Simulation summary

[HSE06@PBE] AlAs3Ga2 (space group P21, monoclinic), neutral Ga-on-Al antisite (GaAl), calculated in a cell of 24 atoms: calculated max. energy gap near EF = 1.527 eV, calculated E_LUMO − E_HOMO = 1.527 eV
[PBEsol] O4SiSn (space group Cmmm, orthorhombic): calculated max. energy gap near EF = 2.137 eV, calculated E_LUMO − E_HOMO = 2.137 eV
[PBE0] BiNaO6Ti2 (space group R3, rhombohedral), neutral Na-on-Ti antisite (NaTi) (6-fold site), calculated in a cell of 30 atoms (remark: doubtful): calculated max. energy gap near EF = 1.508 eV [experiment: undoped Bi0.5Na0.5TiO3 (rhombohedral perovskite, R3c): band gap 3.3 eV]
[PBEsol+D3(BJ)] GeSi5N8 (space group I-4): calculated max. energy gap near EF = 3.575 eV, calculated E_LUMO − E_HOMO = 3.575 eV
[PBE] BiAgSeTe (space group R3m), neutral Bi-on-Ag antisite, 28-atom cell: calculated max. energy gap near EF = 0.467 eV, calculated E_LUMO − E_HOMO = 0.000 eV
[PBE] 4H-ZnS (space group P63mc): calculated max. energy gap near EF = 2.424 eV, calculated E_LUMO − E_HOMO = 2.424 eV [experiment: band gap 3.85 eV (4H)]
[HSE06@PBE] Al2PAs (space group P-4m2), neutral P-on-As antisite, 32-atom cell: calculated max. energy gap near EF = 1.975 eV, calculated E_LUMO − E_HOMO = 1.975 eV
[PBE] HfLa2O8W (space group Pc, monoclinic): calculated max. energy gap near EF = 2.969 eV, calculated E_LUMO − E_HOMO = 2.969 eV
[LDA] Zn2SeTe (space group R3m), neutral Zn vacancy (next to 1 Se and 3 Te), 28-atom cell (remark: doubtful): calculated max. energy gap near EF = 0.433 eV [experiment: undoped ZnSe0.5Te0.5 (alloy, F-43m): band gap 2.12 eV]
[PBEsol] monoclinic O2Zr: calculated max. energy gap near EF = 3.588 eV, calculated E_LUMO − E_HOMO = 3.588 eV [experiment: band gap 5.5 eV]
[HSE06@PBE] Cd2SSe (space group P3m1, trigonal), neutral Se-on-S antisite (SeS), calculated in a cell of 36 atoms: calculated max. energy gap near EF = 1.701 eV, calculated E_LUMO − E_HOMO = 1.701 eV
[PBE] AlInS3 (space group R3c, rhombohedral), P atom occupying a S lattice site (PS), substituted fraction x = 1/18 (remark: doubtful: the moment doesn't fit the electron count, so bands are partly filled on this k-mesh): calculated max. energy gap near EF = 0.540 eV, calculated E_LUMO − E_HOMO = 0.000 eV